DFT results

Pb$_6$S$_2$SeTe$_3$ (space group C2/m) / vdW-DF2 (remark: doubtful: it includes the strain energy of another functional's geometry) / formation energy: -0.5 eV per atom
AlGaPt$_2$Sr$_2$ (space group Ibam) / r²SCAN / formation energy: -0.9 eV per atom
Fe2Co5Ni2Si (space group P4/mmm) / PET-OMat-S (machine-learned potential) / formation energy: -0.1 eV per atom
Ca$_3$PBr$_3$ (space group Pm$\bar{3}$m) / PBEsol+D3(BJ) (remark: doubtful: it includes the strain energy of another functional's geometry) / formation energy: -2.1 eV per atom
Hg4Zn6SeSTe8 (space group Cm) / PET-MAD-S 1.6 (machine-learned potential) / formation energy: -0.5 eV per atom
Pt$_3$Rh (space group R$\bar{3}$m) / SevenNet-l3i5 (machine-learned potential) / formation energy: 0.0 eV per atom
Zr5Te6 (space group P-3m1) / MACE-MPA-0 (machine-learned potential) / formation energy: -0.9 eV per atom
CuAlSTe (space group Cc) / GAM / formation energy: -0.2 eV per atom
SnPb$_4$Se$_2$Te$_3$ (space group I4mm) / r²SCAN / formation energy: -0.5 eV per atom
Sn$_3$Au$_8$Ba$_3$ (space group C2/m) / HSE / formation energy: -0.5 eV per atom
GaAl$_3$SbAs$_3$ (space group R3m) / r²SCAN / formation energy: -0.5 eV per atom
TaW4Mo (space group P21/m) / r2SCAN+rVV10 / formation energy: -0.1 eV per atom
Ga$_2$Ir$_4$Ca$_4$SiGe (space group I4mm) / DFT-LDA (remark: doubtful: it includes the strain energy of another functional's geometry) / formation energy: -0.7 eV per atom
Sn$_2$Pd$_4$ScY (space group R$\bar{3}$m) / r²SCAN / formation energy: -0.9 eV per atom
Al$_2$Ga$_2$B$_3$As$_7$ (space group I$\bar{4}$m2) / HSE / formation energy: -0.2 eV per atom
B2 ScIr (space group Pm-3m) / SCAN+rVV10 (remark: doubtful: it includes the strain energy of another functional's geometry) / formation energy: -1.2 eV per atom; vs expt.: formation enthalpy -179.4 kJ/mol (powder, direct synthesis calorimetry)
Zr$_7$Hf$_2$ (space group P$\bar{6}$2m) / r²SCAN / formation energy: 0.0 eV per atom
AlAu$_2$Pd$_3$ (space group Cmmm) / vdW-DF3-opt1 / formation energy: -0.5 eV per atom
BaI$_2$O$_6$ (space group C2/c) / GGA-PBEsol / formation energy: -1.2 eV per atom; vs expt.: formation enthalpy -1027 kJ/mol (compiled standard thermochemical table)
TaRh3 (space group P63/mmc) / rVV10 / formation energy: -0.6 eV per atom
Zr6Ru2LiZn3 (space group I4mm) / r2SCAN+SOC / formation energy: -0.4 eV per atom
Au$_4$C$_6$Se$_3$S$_3$ (space group P1) / PET-OMAD-S (machine-learned potential) / formation energy: 0.2 eV per atom
Zn$_4$HgSTe$_4$ (space group R3m) / r²SCAN / formation energy: -0.5 eV per atom
Y$_5$LaAs$_6$ (space group C2/m) / WC (remark: doubtful: it includes the strain energy of another functional's geometry) / formation energy: -1.6 eV per atom